Simulation summary

Y2RhPt5 (Pbam), neutral Pt(Rh) defect, 32-atom cell by r²SCAN -> density of states N(E) averaged over approximately E_F ± 0.4 eV 0.721 states/eV per atom
Ge2ZrTiO6 (R3m), Li substituting for Ge (site 2 of 2), 1 in 6 by r²SCAN -> total magnetic moment per cell 1.001 Bohr magnetons, maximum spin magnetic moment on a single atom 0.350 Bohr magnetons
Y8CTe3S3 (R-3m), neutral Vac(Te) defect, 30-atom cell, from the pure elements by LDA (remark: doubtful: it includes the strain energy of another functional's geometry) -> formation energy 4.06 eV
HfTe5 (Cm), two-dimensional crystal, 3 layers by N12-SX -> calculated smallest valence-to-conduction band gap at the same k-point 0.755 eV; vs lab value: bulk HfTe5 (Cmcm): band gap = 0.01 eV (single crystal, 4.2 K, magneto-infrared Landau level spectroscopy)
γ-Nb4N3 (I4/mmm) by optB86b-vdW -> density of states N(E) averaged over approximately E_F ± 0.4 eV 0.409 states/eV per atom
β-NiC2O4, Pt(Ni) defect, 1 in 4 by PBEsol+DMFT (remark: not the ground state) -> maximum long-time d-shell magnetic moment in the paramagnetic phase 1.894 Bohr magnetons, maximum instantaneous local moment of a d shell 1.924 Bohr magnetons
Cu3NiV4O14 (P1) by PBEsol (remark: doubtful: the cell isn't fully relaxed) -> formation enthalpy -1.71 eV atom⁻¹
Ga4BP4Sb (R3m), (11-20) face, 5.7 Å film by r²SCAN -> surface energy γ 0.54 J/m²